First-principles data

| Formula | Space group | Theory | ΔE_f [eV per atom] | lab value |
|---|---|---|---|---|
| RuVO5 | C2/c | r²SCAN+rVV10 | -1.74 | - |
| Ag3RhHfO5 | P-1 | r²SCAN+rVV10 | -1.46 | - |
| V3CoNi2Si3 | Amm2 | r2SCAN | -0.58 | - |
| Ti2Fe3Si | P6_3/mmc | r2SCAN | -0.48 | Ti2Fe3Si (alloy, P63/mmc): formation enthalpy -335.4 kJ/mol (isoperibolic calorimetry) |
| ZrCo3Ge3 | C2/m | r2SCAN | -0.04 | - |
| Ba3BiAs | Pnma | r²SCAN+rVV10 | -1.25 | - |
| CuAl3O6 | P-3m1 | r2SCAN | -2.54 | - |
| Mg7Cd2Fe21O39N | Cm | r2SCAN | -1.83 | - |
| Sr2ZnGeS5 | Pbca | r2SCAN | -1.48 | - |
| Ge5C2F2 | P1 | r²SCAN+rVV10 | -0.66 | - |
| SbB2O2F5 | P-1 | r2SCAN | -2.63 | - |
| BiRuTaO7 | C2 | r²SCAN+rVV10 | -1.69 | - |